Computed values

According to PBEsol, Li3CeBi2 in P-3m1 has a lowest zone-centre optic mode frequency (negative when imaginary) of 65.61 1/cm.
At the PBEsol level, NiAs-type NbS in P63/mmc shows a ΔE_f of -1.1 eV per atom.
According to PBEsol, In2ScAlAs4 in R3m has an average electron effective mass of 0.08 mₑ.
When unstrained BeO (P63mc) is measured, the volume is 6.90 Å³/atom (diffraction). At the PET-MAD-S 1.6+D3(BJ) (machine-learned potential) level, BeO in I4/m (+1.5% biaxial strain in the (001) plane) shows a V/N of 8 Å3/atom.
According to r2SCAN, YInCu2O4 in R-3m (2 + 2 superlattice) has a ΔE_f of -2.0 eV per atom.
According to PBEsol, RbAlIn2Cl6 in R3 has a static dielectric constant κ of 14.
According to PBEsol, TiV5Al2C4 in P3m1 has an elastic stiffness coefficient c33 of 361.8 GPa, an elastic stiffness coefficient c44 of 165.7 GPa, a polycrystalline Poisson's ratio ν (Hill average) of 0.193, a speed of sound (longitudinal, polycrystalline) of 8.993 km s⁻¹, a transverse acoustic velocity v_T in polycrystalline form of 5.549 km s⁻¹ and an elastic-constant Debye temperature T_D of 819.9 K.
At the MACE-MPA-0 (machine-learned potential) level, LaCu2In3 in P6/mmm shows a lowest zone-centre optic mode frequency (negative when imaginary) of -35.34 1/cm.
At the LDA level, Na3TaSe4 in I-42m shows a directionally averaged hole effective mass (harmonic mean) of 3.217 mₑ.
According to r²SCAN+SOC, Mg2Y2LuIn in P-3m1 (-1.5% biaxial strain in the (0001) plane) has a density of states N(E) averaged over approximately E_F ± 0.2 eV of 0.709 states/eV per atom, a strain energy per atom of 5.323 meV per atom and an average of the two in-plane principal stresses (tension taken as positive) of -2.241 GPa.
At the r2SCAN level, Si4GePt3 in R3 shows a V/N of 17 Å3/atom.
According to PET-MAD-S 1.6 (machine-learned potential), Pb3Si4 in R-3m has a ΔE_f of 0.4 eV per atom.
According to GFN1-xTB (tight binding), Ag8Al in I4/mmm (+3% biaxial strain in the (110) plane) has a V/N of 19 Å3/atom.
According to PBEsol, ZrTiZn in I4mm has an elastic stiffness coefficient c13 of 102.1 GPa, an elastic stiffness coefficient c33 of 130.4 GPa, an elastic stiffness coefficient c44 of 81.63 GPa, a polycrystalline Poisson's ratio ν (Hill average) of 0.337, a speed of sound (longitudinal, polycrystalline) of 5.116 km s⁻¹ and a transverse acoustic velocity v_T in polycrystalline form of 2.538 km s⁻¹.
At the LAK level, In3Ga3NPSb4 in Pmm2 (remark: doubtful: it includes the strain energy of another functional's geometry) shows a ΔE_f of -0.1 eV per atom.
According to SG4, MoPt2-type VPt2 (-2.25% biaxial strain in the (010) plane) has a lowest zone-centre optic mode frequency (negative when imaginary) of 111.1 1/cm.
At the HSE06 level, SrNiSn2Si in I4mm shows a ΔE_f of -0.4 eV per atom.
At the r2SCAN level, Cr2Pt4NiPd in I4/mmm shows a density of states N(E) averaged over approximately E_F ± 0.4 eV of 0.983 states/eV per atom, a spin polarization ratio near the Fermi energy of 28.06 %, a highest Γ-point phonon frequency of the simulation cell of 248.6 1/cm, a maximum spin magnetic moment on a single atom of 3.155 μB and a mixing energy relative to CrPt2Ni and CrPt2Pd in the P4/mmm structure of 9.097 meV per atom.
According to BLYP, C15 NbCo2 in Fd-3m (+3% biaxial strain in the (001) plane, other dimensions held) has a density of states N(E) averaged over approximately E_F ± 0.2 eV of 1.901 states/eV per atom, a strain energy per atom of 31.79 meV per atom and an average of the two in-plane principal stresses (tension taken as positive) of 11.97 GPa.
According to EV93, CdHgZn2S4 in I-42m has a directionally averaged hole effective mass (harmonic mean) of 0.387 mₑ.
According to r²SCAN+D4, Ga2Te5 in I4/m (remark: doubtful) has an average high-frequency dielectric constant of 12.84 and an orientationally averaged refractive index in the long-wavelength limit of 3.583.
According to PET-OMat-S (machine-learned potential), AlP in P-6m2 has an E − E_ZB of 499.8 meV per atom.
At the PBEsol level, Nb3Rh in Fm-3m shows a density of states N(E) averaged over approximately E_F ± 0.2 eV of 0.665 states/eV per atom and a mean Fermi speed of 3.611 10⁵ m/s.
At the BLYP level, IrNiCu2 in Pmm2 shows a V/N of 13 Å3/atom.
According to PBEsol, CsRbLiInH6 in P3m1 (+1.6% biaxial strain in the (0001) plane, other dimensions held) (remark: without LO-TO splitting) has an ω_max(Γ) of 1319 1/cm.
According to QSGW, LiSiNO in Pmmn has a theoretical smallest direct gap of 6.907 eV.
According to MS1, Ca2PdAgP2 in P-6m2 has a V/N of 21 Å3/atom.
At the PBEsol level, Ag2HgSiSe4 in I-42m shows a V/N of 25 Å3/atom.
At the r²SCAN+D3(BJ) level, ScSbS2F2 in Pmn2_1 shows a theoretical smallest direct gap of 2.964 eV.
At the r²SCAN+D3(BJ) level, ordered AlSe0.25S0.75 in Cm (on the lattice of Ga4SeS3) shows a lowest zone-centre optic mode frequency (negative when imaginary) of 76.05 1/cm.
According to PBEsol, Sr4Ir2Pt2CN3 in Fmmm has a transverse acoustic velocity v_T in polycrystalline form of 2.455 km s⁻¹ and an elastic-constant Debye temperature T_D of 308.6 K.
When HfGeO4 (I41/a) is measured, the volume is 10.34 Å³/atom (diffraction). At the r2SCAN level, scheelite-type HfGeO4 shows a V/N of 10 Å3/atom.